Calculated properties

| crystal | symmetry | expt. | theory | remark | result |
|---|---|---|---|---|---|
| tetragonal strontium carbide | - | - | revPBE | - | computed E_g^dir 2.62 eV |
| rhombohedral rubidium chlorate | R3m | volume = 17.51 Å³/atom (diffraction) | optB86b-vdW | - | average volume per atom 17.1 Å^3/atom |
| rhombohedral LaIr₃ | R3̄m | - | PBE+D3 | - | net spin moment 0.00 Bohr magnetons per atom |
| SbF3 | Ama2 | formation enthalpy = -915.5 kJ/mol (orthorhombic, 298 K) | vdW-DF3-opt2 | - | formation enthalpy -2.41 eV atom⁻¹ |
| tetragonal LaAu₂Ge₂ | I4/mmm | a = 4.422, c = 10.45 Å (ThCr2Si2-type tetragonal, 300 K, powder XRD) | GGA-PBEsol | - | a-axis lattice constant 4.419 Å; unit cell dimension c 10.440 Å |
| Ca2ZnSi2O7 | P-421m | volume = 12.80 Å³/atom (diffraction) | GGA-PBE | - | average volume per atom 13.1 Å^3/atom |
| TiNiSb | F-43m | - | GGA-PBEsol | - | formation enthalpy -0.53 eV atom⁻¹ |
| triclinic K₂Mn(SO₄)₂·2H₂O | P1̄ | - | revTPSS | - | a-axis lattice constant 6.623 Å; cell length b 7.499 Å; unit cell dimension c 10.806 Å; interaxial angle alpha 72.55 deg; unit-cell angle β 73.58 deg; unit-cell parameter γ 69.06 deg |
| palladosilicide (palladium silicide) | - | a = 6.493 Å (Fe2P type) | optB86b-vdW | - | a-axis lattice constant 6.488 Å; unit cell dimension c 3.505 Å |
| L12 Zr₃Al | - | - | rVV10 | - | C33 148 GPa; C44 76.0 GPa; C66 76.0 GPa |
| orthorhombic terbium manganite | Pnma | volume = 11.49 Å³/atom (diffraction) | RPBE | - | average volume per atom 12.0 Å^3/atom |
| orthorhombic indium(I) iodide | Cmcm | volume = 37.35 Å³/atom (diffraction) | LAK | - | average volume per atom 43.7 Å^3/atom |
| CeCo3B2 | P6/mmm | a = 5.058 Å (298 K) | rVV10 | - | a-axis lattice constant 5.071 Å; unit cell dimension c 3.038 Å |
| orthorhombic EuBiW₂O₉ | Pnma | - | r²SCAN0 | - | computed E_g^dir 4.19 eV |
| monoclinic sodium trihydrogen selenite | P2₁/c | formation enthalpy = -1316.6 kJ/mol (single crystal, 298.15 K, solution/reaction calorimetry) | B3LYP | - | formation enthalpy -1.02 eV atom⁻¹ |
| hcp cobalt | - | volume = 11.07 Å³/atom (diffraction) | r²SCAN0 | - | average volume per atom 12.8 Å^3/atom |
| Ni3Sn-type Mg₃Cd | - | formation enthalpy = -22 kJ/mol for Mg3Cd, or -0.058 eV/atom (D019) | rev-vdW-DF2 | - | formation enthalpy -0.08 eV atom⁻¹ |
| spinel CuV₂S₄ | - | band gap = 0 eV (spinel, a metal, no gap) | vdW-DF-cx | - | computed energy gap 0.00 eV |
| Cs2AgF4 | Cmce | Cs2AgF4 (I4/mmm): volume = 21.27 Å³/atom (diffraction) | r²SCAN | - | average volume per atom 21.2 Å^3/atom |
| D022 VPt₃ | I4/mmm | volume = 14.58 Å³/atom (diffraction) | HSE | - | average volume per atom 14.9 Å^3/atom |
| Rb5Li6B11O22 | C2 | volume = 12.34 Å³/atom (153 K, diffraction) | MS2 | - | average volume per atom 12.4 Å^3/atom |
| kieserite-type FeSO₄·H₂O | - | - | r²SCAN+D3 | D3 may have made this false | computed E_g^dir 1.34 eV |
| hexagonal NbCo₃ | P6₃mc | NbCo3 (C15, Fd-3m): saturation moment per atom = 0.128 μB | r²SCANh | - | net spin moment 1.44 Bohr magnetons per atom |
| β-iron monoboride | Pnma | formation enthalpy = -71.2 kJ/mol, or -0.369 eV/atom (orthorhombic) | BEEF-vdW | - | formation enthalpy -0.32 eV atom⁻¹ |
| orthorhombic Ag₂GeS₃ | Cmc2₁ | smallest direct gap = 2.13 eV (powder, UV-vis diffuse reflectance) | MS2 | - | computed E_g^dir 1.06 eV |
| orthorhombic samarium chromite | Pnma | - | B3LYP | in its own antiferromagnetic order; 4f moments left out | net spin moment 0.00 Bohr magnetons per atom |
| monoclinic erbium chloride | C2/m | - | GGA-PBEsol | - | a-axis lattice constant 6.778 Å; unit cell dimension c 6.765 Å; unit-cell angle β 108.81 deg |
| cubic zinc chromite | Fd3̄m | - | BEEF-vdW | - | C33 242 GPa; C44 78.9 GPa; C66 78.9 GPa |
| pyrite-type MnSe2 | Pa-3 | a = 6.43 Å (cubic) | MS2 | - | a-axis lattice constant 6.354 Å |
| β-silver iodide | P6₃mc | bulk modulus = 24 GPa (B4, 295 K) | HSEsol | - | bulk modulus K 31 GPa |
| rock-salt CaTe | Fm-3m | - | MS2 | - | C33 90.3 GPa; C44 19.6 GPa; C66 19.6 GPa |
| hexagonal yttrium manganite | P6₃cm | - | HSE | - | formation enthalpy -2.87 eV atom⁻¹ |